| Crystal | Symmetry | Theory | Atomic volume [A^3/atom] | measured |
|---|---|---|---|---|
| hexagonal close-packed yttrium | - | DFT (LDA) | 29.9 | volume = 33.01 Å³/atom (diffraction) |
| CoIn2 | Fddd, orthorhombic | DFT-HSE06 | 17.9 | volume = 18.46 Å³/atom (diffraction) |
| gadolinium dicarbide | C2/m, monoclinic | DFT-HSE06 | 13.7 | - |
| F6Li2MoNa | R-3, rhombohedral | DFT-r2SCAN | 11.8 | - |